Calculated properties

1. CuSbSe in Pmn2₁, No. 31: r2SCAN volume 21.4 Å^3/atom
2. BaCu₁₀MnSb₄S₁₃ in Fmm2, No. 42: HSE06 volume 20.8 Å^3/atom
3. V₄Si₃O₁₆ in I4̄3d, No. 220: r2SCAN+U volume 18.9 Å^3/atom
4. Nb2VSe4 in P21/m: r2SCAN volume 21.8 Å^3/atom
5. GeIr₂O₆ in Cmmm, No. 65: r2SCAN volume 10.3 Å^3/atom
6. Ce₃(PO₄)₄ in P1̄, No. 2: r2SCAN+U volume 12.4 Å^3/atom
7. BaPrAlTiO₆ in P4mm, No. 99: r2SCAN volume 11.8 Å^3/atom
8. NaInSe₂ in I4̄2d, No. 122: r2SCAN volume 30.3 Å^3/atom; vs experiment: NaInSe2 (R-3m): volume = 23.79 Å³/atom (diffraction)
9. PdV₂O₆ in P1̄, No. 2: r2SCAN+U+rVV10 volume 11.2 Å^3/atom
10. CrTiNb₁₀Te₁₆ in Pm, No. 6: r2SCAN volume 26.6 Å^3/atom
11. Fe₅As₄ in I4/m, No. 87: OFR2 volume 14.2 Å^3/atom
12. Nd₈BiO₄(AsO₄)₇ in P1, No. 1: HSE06 volume 13.6 Å^3/atom